Computed values

Pd5Pt [P-62m, no. 189] / EAM (force field) (remark: without LO-TO splitting) / highest zone-center phonon: 204 cm-1
MnYbSb2 [P4/nmm, no. 129], FM configuration / MS-B86bl (remark: 4f moments left out) / density of states within about 0.4 eV of the Fermi level: 0.502 states/eV per atom / spin polarisation near the Fermi level: -30.46 % / largest spin moment on one atom: 3.615 μB [observed: MnYbSb2 (orthorhombic Pnma): ordered moment = 3.17 μB (single crystal, for Mn, single-crystal neutron diffraction)]
TiCs2Cl2Br4 [I4/mmm, no. 139] / BLYP / theoretical band gap: 1.42 eV
Au2Mg2Ba [I4/mmm, no. 139] / HSE06 / density of states within about 0.2 eV of the Fermi level: 0.374 states/eV per atom
GaSbSe2Te [P3m1, no. 156] / LDA / formation energy: -0.29 eV/atom
FePt3Pd8 [P2/m] / PBEsol / density of states within about 0.4 eV of the Fermi level: 1.302 states/eV per atom / spin polarisation near the Fermi level: -10.82 % / largest spin moment on one atom: 3.252 μB
HfLi2SSe2 [C2/m, no. 12] / r²SCAN / onset of strong absorption (10 per μm): 2.417 eV / reflectance at 589 nm: 25.99 % / refractive index at 589 nm: 3.064 / extinction coefficient at 589 nm: 0.204 / refractive index at 193 nm: 2.097 / extinction coefficient at 193 nm: 1.802
CSe2 [Cmce], at 4 GPa / LMBJ / theoretical smallest direct gap: 1.673 eV
Cd2Ca3AsP3 [Cm, no. 8] / PET-OMAD-S (machine-learned potential) / shear modulus (Hill average): 31.53 GPa / Young's modulus (Hill average): 79.23 GPa / Poisson's ratio (Hill average): 0.256 / longitudinal speed of sound in a polycrystal: 4.723 km/s / transverse speed of sound in a polycrystal: 2.704 km/s / elastic Debye temperature: 319.5 K
Pb4SrTe2Se3 [Cm, no. 8] / PBEsol / volume: 30.9 Å³/atom
Co7Nb [Fm-3m, no. 225] / AM05 / density of states within about 0.2 eV of the Fermi level: 1.142 states/eV per atom / spin polarisation near the Fermi level: -49.91 % / largest spin moment on one atom: 1.738 μB
Al5N3PAs [Imm2, no. 44], biaxially strained by +1% in the (010) plane / r²SCAN / longest distance from As to its first shell of neighbours: 2.361 Å